r2SCANh run on Sr24MnNbW6N32 [Cm] finished: V/N = 19.2 A^3/atom
DFT-r2SCAN run on CoPt [P4/nmm] finished: V/N = 13.2 A^3/atom; vs lab value: CoPt (P4/mmm): volume 13.34 Å³/atom (diffraction)
r2SCAN+rVV10 run on Cs4PdTe2Cl2 [Cmmm] finished: V/N = 36.3 A^3/atom
DFT-r2SCAN run on Pb2ZrO4 [P42/mbc] finished: V/N = 18.3 A^3/atom
DFT-r2SCAN run on ScTa2S4 [P21/m] finished: V/N = 20.3 A^3/atom
DFT-r2SCAN run on Ta4Mo3Os [Pmmm] finished: V/N = 16.5 A^3/atom
r2SCAN+rVV10 run on Ra2Ba2O(O2)3 [P2/m] finished: V/N = 18.1 A^3/atom
revTPSS run on ordered RhIn0.5Ga0.5 [P4/mmm] finished: V/N = 14.8 A^3/atom
DFT-r2SCAN run on MgNb3Ru4 [I4/mmm] finished: V/N = 15.4 A^3/atom
r2SCAN+U+rVV10 run on CuReO4 [I-4] finished: V/N = 15.2 A^3/atom
DFT-HSE06 run on BaSr2Mg2Cu2P4 [P-3] finished: V/N = 22.7 A^3/atom
DFT-r2SCAN run on NiGaGe [R-3m] finished: V/N = 14.9 A^3/atom
DFT-r2SCAN run on GdZr7O15F [P1] finished: V/N = 12.2 A^3/atom
DFT-r2SCAN run on Li4MgCd2ZnTe4Br4 [Pmc21] finished: V/N = 29.7 A^3/atom
DFT-PBEsol run on CsLuY2Zr2N6 [P-3m1] finished: V/N = 14.5 A^3/atom
HSEsol run on BeAl2O4 [Fd-3m] finished: V/N = 8.0 A^3/atom; vs lab value: BeAl2O4 (Pnma): volume 8.14 Å³/atom (diffraction)